## trigonal CN₃Nb₄ (P3m1), (0001) biaxial strain, ε_∥ = -2.25%, ε_⊥ = 0
PBE results
D(E) averaged from about 0.2 eV below to about 0.2 eV above E_F: 0.353 states/eV per atom
ΔE vs. the undeformed cell: 19.21 meV per atom
average of the two in-plane principal stresses (tension taken as positive): -10.51 GPa

## rhombohedral Al₄As₄In₃P₃ (R3m), -0.8% uniaxial deformation along [0001]
r2SCAN results
V/N: 24 A^3/atom

## rutile-type O₂Si
LDA results
V/N: 8 A^3/atom
experimental value: volume = 7.77 Å³/atom (diffraction)

## β-N₄Sn₃
PBEsol results
cell parameter a: 8.831 angstrom
length of lattice vector c: 3.435 angstrom
crystal density: 5.899 g/cm3
average nearest-neighbor distance: 2.030 angstrom
minimum distance from N to its nearest neighbors: 2.024 angstrom
maximum first-shell N–neighbour separation r_max: 2.063 angstrom
experimental value: N4Sn3 (γ, spinel, Fd-3m): density = 7.42 g/cm³

## orthorhombic tantalum niobium phosphide (Ta₂NbP₃) (Ima2)
LDA results
ΔH_f: -0.4 eV/atom

## orthorhombic aluminum tantalum oxide (AlTaO₄) (Cmmm)
MACE-MPA-0+D3(BJ) (machine-learned potential) results
total energy with respect to the Pbcn structure: 45.70 meV per atom

## tetragonal I₂S (P4₂/mnm)
rev-vdW-DF2 results
V/N: 37 A^3/atom

## Rb2Pd3Te4 (Fddd), +3% uniaxial strain along [100]
PBE results
directionally averaged hole effective mass (harmonic mean): 0.762 m₀
ΔE vs. the undeformed cell: 1.739 meV per atom
uniaxial stress (tension positive): 0.580 GPa

## MnTe (P63/mmc), +6.75% shear strain between [11-20] and [0001]
PBEsol results
average nearest-neighbor distance: 2.710 angstrom
minimum distance from Mn to its nearest neighbors: 2.710 angstrom
maximum first-shell Mn–neighbour separation r_max: 3.122 angstrom

## GeSe₄Sn, 2D form
PBE results
VBM depth below vacuum: 5.8 eV

## monoclinic tin tungsten oxide (SnWO₅) (Pm), +0.75% (010) biaxial strain
r2SCAN results
remark: doubtful
electron effective mass: 0.64 m₀

## trigonal magnesium cadmium mercury selenide (MgCdHgSe₃) (P3m1)
PBEsol results
remark: doubtful: the gap is so narrow that the bands may be inverted
directionally averaged hole effective mass (harmonic mean): 0.080 m₀

## monoclinic CGePb₂ (Cm), -2% (100) biaxial strain
r2SCAN results
calculated band gap: 0.0 eV

## Si4GeSn3 (P2), +3% uniaxial strain along [010]
r2SCAN results
D(E) averaged from about 0.2 eV below to about 0.2 eV above E_F: 0.021 states/eV per atom
ΔE vs. the undeformed cell: 6.203 meV per atom
uniaxial stress (tension positive): 2.696 GPa

## rock salt BaS (Fm3̄m)
MACE-MPA-0 (machine-learned potential) results
longitudinal sound velocity v_l (polycrystalline): 4.335 km s⁻¹
transverse acoustic velocity v_T in polycrystalline form: 2.478 km s⁻¹
Debye characteristic temperature from elastic data: 253.6 K

## fluoroperovskite CaCsF₃, -2% (001) biaxial strain
LDA results
ΔE vs. the undeformed cell: 6.888 meV per atom
average of the two in-plane principal stresses (tension taken as positive): -3.328 GPa

## GeMnO₃ ilmenite, -3.6% uniaxial deformation along [0001]
PBEsol results
V/N: 10 A^3/atom
experimental value: unstrained GeMnO3 (Pbca): volume = 12.07 Å³/atom (diffraction)

## rock-salt HfN (Fm-3m)
PBE results
remark: without LO-TO splitting
highest optical phonon frequency at Γ: 488 cm-1

## rhombohedral Ge₂MgO₆Zn (R3), lattice fixed to that of MgZnSn₂O₆
PBEsol results
C13: -21.56 GPa
C33: 8.37 GPa
C44: 27.13 GPa
polycrystalline Poisson's ratio ν (Hill average): 0.075
longitudinal sound velocity v_l (polycrystalline): 3.738 km s⁻¹
transverse acoustic velocity v_T in polycrystalline form: 2.533 km s⁻¹

## Fe2Co3Pt3 (R-3m)
PBEsol results
D(E) averaged from about 0.2 eV below to about 0.2 eV above E_F: 1.007 states/eV per atom
spin polarization around the Fermi energy: -66.96 %
highest spin magnetic moment among all atomic sites: 2.847 Bohr magnetons

## orthorhombic BrI₂PbRb (Pmmm), at p = 2 GPa
LDA results
cell parameter a: 4.130 angstrom
unit cell dimension b: 5.556 angstrom
length of lattice vector c: 8.115 angstrom
crystal density: 5.586 g/cm3
average nearest-neighbor distance: 3.131 angstrom
minimum distance from Rb to its nearest neighbors: 3.867 angstrom

## hexagonal Sb (P6₃/mmc)
PBE results
K_0: 51 GPa
experimental value: Sb (R-3m): bulk modulus = 42 GPa (298 K)

## cubic intermetallic AuSn₂ (Fm3̄m)
PW91 results
calculated band gap: 0.0 eV
experimental value: AuSn2 (Pbca): band gap = 0 eV (a metal, no gap)

## CuPt-ordered In2PAs (R3m)
MACE-MPA-0 (machine-learned potential) results
isotropic shear modulus μ (Hill approximation): 24.11 GPa
modulus of elasticity (Hill average): 63.84 GPa
C11: 100.1 GPa
C12: 44.24 GPa
C13: 37.33 GPa
C33: 106.0 GPa